First-principles data

Nb4MoBe2Si (I4/mcm, #140) (spin-orbit: if heavy) was studied in phonons alone in r2SCAN, at 300 K, where its ρ_ph(300 K) equals 67.90 μΩ·cm and its electron mean free path λ (300 K) equals 3.3 nm.
LaMg2Bi2 (P-3m1, #164) was studied in r2SCAN+rVV10, where its spin polarization P of the electric current (P < 0 for minority spin) equals 0.00 %, its root mean square Fermi velocity equals 4.96 10⁵ m/s, its smallest principal plasma frequency equals 1.14 eV, its ρ_0λ equals 24.7 10⁻¹⁶ Ω m², its ρ_0λ along the optimal transport axis equals 17.4 10⁻¹⁶ Ω m² and its ρ × λ (worst-case axis) equals 164.6 10⁻¹⁶ Ω m².
Within PBEsol, the (100) surface of Li3NiIr5Zn (Cm) (no spin) is found to have a surface energy γ of 2.00 J m⁻².
The (110) surface of Sc3SnB (Pm-3m) was studied in r²SCAN, where its electron work function equals 2.48 eV.
Within r2SCAN, harmonic, TiNi11Be8 (P4/mmm, #123) is found to have a minimum optical phonon frequency at q = 0 (r2SCAN, imaginary given as negative) of 104 cm-1, a frequency of the top phonon branch at Γ at the r2SCAN level, ignoring LO-TO splitting of 531 cm-1, a softest cell-doubling zone-boundary phonon in r2SCAN (imaginary frequencies given as negative) of 54 cm-1, a r²SCAN minimum phonon frequency (negative if imaginary, otherwise set to 0) of 0 cm-1, a maximum phonon energy ħω_max (r²SCAN) of 533 cm-1 and an average phonon frequency (r2SCAN) of 327 cm-1.
Hf2ON2 (P1) was studied in r2SCAN+rVV10, where its bulk modulus K equals 231 GPa.
a (110)-oriented PtZn4 surface (Cm, #8) was studied in r²SCAN, where its surface energy γ equals 1.17 J m⁻².
Within r2SCANh, Ca3Sb2 (P-3m1) is found to have a calculated band gap E_g of 1.66 eV.
Tl4Ge8S3 (P-3m1) was studied in r2SCAN+rVV10, where its magnetic moment equals 0.00 Bohr magnetons per atom.
KSbS2 (C2/c, #15) was studied in r²SCAN, where its bulk modulus K equals 19 GPa.
Within r²SCAN, In2Si2O7 (C2/m, #12) is found to have a mean atomic volume of 12.0 A^3/atom. When In2Si2O7 (C2/m) is measured, the volume is 11.89 Å³/atom (300 K, diffraction).
Cs3MoO4 (P21/m, #11) was studied in r2SCAN+U, where its maximum magnetic moment on an individual atom equals 0.41 μB, its volume magnetization μ_0M equals 0.00 T and its magnetic energy difference ΔE = E_other − E_FM (lowest-energy other order) equals -1 meV per magnetic atom.
MoTe3O9 (P31c) was studied in r2SCAN+rVV10, where its calculated band gap E_g equals 2.76 eV.
Within r2SCAN, from the Fermi surface, AcB4 (P4/mbm, #127) is found to have an average plasma frequency ω_p of 2.69 eV.
Within r2SCAN+rVV10, Ca3SnI2 (P-3m1, #164) is found to have a mean atomic volume of 36.6 A^3/atom.
Fe3Co2NiSi2 (P-4m2, #115) was studied in r²SCAN, where its mean atomic volume equals 11.1 A^3/atom.